| Crystal | Space group | System | Functional | Result | experiment |
|---|---|---|---|---|---|
| Li$_2$Fe$_2$Si$_4$O$_{11}$ | P-1 | - | r²SCAN+U | shortest Si–O bond length 1.59 Å; shortest Li–O bond length 1.95 Å; shortest Fe–O bond length 2.00 Å | - |
| CrTi$_3$Sn$_2$(PO$_4$)$_6$ | R3 | - | HSE06 hybrid DFT | max. abs. magnetic moment per Cr atom (within atomic spheres) 2.42 Bohr magnetons; max. abs. magnetic moment per Ti atom (within atomic spheres) 0.72 Bohr magnetons | - |
| KTl$_3$Ce$_2$Se$_6$ | C2/m | - | r²SCAN+rVV10 | EFG tensor eigenvalue V$_{zz}$ for K 1.83 ×10²¹ V/m²; asymmetry parameter of the electric field gradient at K 0.69; magnitude of the K quadrupole coupling constant 2.67 MHz; highest K NQR frequency 1.44 MHz | - |
| VMo$_2$Rh$_3$ | Cmmm | - | r2SCAN meta-GGA | cell volume per atom 14.1 A^3/atom | - |
| RaIF | P4/nmm | - | r²SCAN+rVV10 | I 5p orbital occupancy per atom 5.7; I 5p-band center vs. VBM (occupied states) -0.83 eV; F 2p orbital occupancy per atom 5.8; F 2p-band center vs. VBM (occupied states) -3.33 eV | - |
| Mn$_3$Ti(PO$_4$)$_4$ | Pm | - | r²SCAN+U | bulk/shear modulus ratio 1.16; v$_l$ 5.40 km/s; transverse speed of sound 3.42 km/s; mean sound speed 3.76 km/s; Debye characteristic temperature 491 K; minimum lattice thermal conductivity κ$_{min}$ 1.3 W/(m·K) | - |
| Ir | P6$_3$/mmc | - | r2SCAN meta-GGA | bulk modulus 378 GPa | Ir (Fm-3m): bulk modulus = 370 GPa (polycrystal, 298 K) |
| NiPt$_{12}$In$_3$ | P4/mmm | - | r2SCAN meta-GGA | net magnetization 0.00 Bohr magnetons per atom | - |
| MgFeRh | P4/nmm | - | r2SCAN meta-GGA | shear modulus G 65.4 GPa; Young modulus 159 GPa; Poisson's ratio 0.22; D$_{calc}$ 6.75 g cm⁻³; modulus of hydrostatic compression 90.3 GPa; universal elastic anisotropy index 0.90 | - |
| AgMoO$_2$(PO$_4$) | P2$_1$/c | - | r2SCAN meta-GGA | bulk modulus 72 GPa | - |
| Hf$_2$Co$_2$Sn | P4/mbm | - | r2SCAN meta-GGA | cell volume per atom 16.9 A^3/atom | - |
| RbInZrF$_6$ | P-31c | - | r2SCAN meta-GGA | shortest Zr–F bond length 2.02 Å; shortest In–F bond length 2.73 Å; shortest Rb–F bond length 2.93 Å | - |
| Hf4Bi2SbP | P-3m1 | - | r2SCAN meta-GGA | Bader volume averaged over Hf sites 15.7 Å^3; Bader volume averaged over Bi sites 33.4 Å^3; Bader volume averaged over Sb sites 31.3 Å^3; Bader volume averaged over P sites 24.2 Å^3 | - |
| Nb$_2$Fe$_3$Ru | R-3m | 99Ru Mössbauer spectrum | r2SCAN meta-GGA | Ru isomer shift relative to Ru metal 0.25 mm/s; e²qQ for Ru -0.22 mm/s; EFG tensor eigenvalue V$_{zz}$ for Ru -2.84 ×10²¹ V/m²; asymmetry parameter of the electric field gradient at Ru 0.00 | - |
| CaLaPd$_4$Si$_4$ | P4/mmm | - | r2SCAN meta-GGA | color coordinate L* 77; redness (a*) 5; CIELAB b* 16; CIELAB chroma 17 | - |
| MnAmSe$_3$ | Cmcm | - | r2SCAN meta-GGA | plasma energy 1.68 eV; RMS Fermi velocity 1.81 ×10⁵ m/s; figure of merit ρ$_{0λ}$ 34.9 ×10⁻¹⁶ Ω m²; min. plasma freq. 1.57 eV; maximum plasma frequency 1.76 eV; ρ × λ (best axis) 31.8 ×10⁻¹⁶ Ω m² | - |
| BaNi$_2$SnSb | P4/nmm | - | r2SCAN meta-GGA | shortest Ni–Sb bond length 2.60 Å; shortest Ni–Sn bond length 2.64 Å; shortest Ba–Ni bond length 3.43 Å | - |
| Ba$_2$UAs$_3$ | C2/m | - | r²SCAN+rVV10 | energy offset ΔE to the next same-spin valence band 0.00 eV | - |
| Lu2Cr2C3 | C2/m | - | r2SCAN meta-GGA | plasma energy 2.16 eV; RMS Fermi velocity 2.59 ×10⁵ m/s; figure of merit ρ$_{0λ}$ 28.1 ×10⁻¹⁶ Ω m²; min. plasma freq. 1.45 eV; maximum plasma frequency 2.98 eV; ρ × λ (best axis) 15.1 ×10⁻¹⁶ Ω m² | - |
| MgZr$_5$Ru$_6$ | Immm | - | r2SCAN meta-GGA | mean interband ε″ (800–2500 nm) 21 | - |
| NiPd6Sb | C2/m | - | r2SCAN meta-GGA | cell volume per atom 15.2 A^3/atom | - |
| CsPb$_2$InCl$_8$ | P-1 | - | r²SCAN+rVV10 | In 5s-band center vs. VBM (occupied states) -6.33 eV; In 5p orbital occupancy per atom 1.4; Cl 3p orbital occupancy per atom 5.5; Cl 3p-band center vs. VBM (occupied states) -1.56 eV | - |
| C$_{40}$H$_{16}$Br$_2$N$_8$O$_2$ | C2 | - | r²SCAN+rVV10 | energy separation ΔE to the next valence band 0.27 eV | - |
| YMgPtZn | F-43m | - | r2SCAN meta-GGA | N(E$_F$) with SOC 0.50 per eV per atom; E$_{coh}$ (SOC) 3.81 eV atom⁻¹ | - |
| Li$_2$CuSn | F-43m | - | r2SCAN meta-GGA | shear modulus G 36.6 GPa; Young modulus 90.6 GPa; Poisson's ratio 0.24; D$_{calc}$ 5.32 g cm⁻³; modulus of hydrostatic compression 58.0 GPa; universal elastic anisotropy index 1.9 | - |
| PbInBr$_2$F | Pmmn | - | r²SCAN+rVV10 | electron effective mass along the a axis 0.40 m_0; m$_e$* along b 0.49 m_0; electron m* (∥ c) 0.54 m_0 | - |
| PtSbTe | Pmn2$_1$ | - | r²SCAN+rVV10 | cell volume per atom 24.8 A^3/atom | - |
| Co$_2$NbSn | Fm-3m | - | r2SCAN meta-GGA | cell volume per atom 14.6 A^3/atom | volume = 14.56 Å³/atom (diffraction) |
| CsH$_2$F$_3$ | P2$_1$2$_1$2$_1$ | - | HSE06 hybrid DFT | theoretical minimum vertical gap between the valence and conduction bands 9.26 eV; bandgap calculated with spin–orbit coupling (SOC) 9.25 eV | - |
| antifluorite Na2Se | Fm-3m | - | r²SCAN+rVV10 | electron DOS effective mass 0.26 m_0; effective DOS N$_c$ (T = 300 K) 3.3e+18 cm⁻³; CB1–CB2 separation 4.97 eV; hole effective mass m$_h$* 2.3 m_0; density of states effective mass of holes 9.1 m_0; valence-band effective DOS at 300 K 6.9e+20 cm⁻³ | - |
| LiAc$_3$Fe$_2$O$_9$ | P-3m1 | - | HSE06 hybrid DFT | theoretical band gap 0.00 eV | - |
| Au$_5$As | P4/mmm | - | r2SCAN meta-GGA | Bader volume averaged over Au sites 17.9 Å^3; Bader volume averaged over As sites 17.9 Å^3 | - |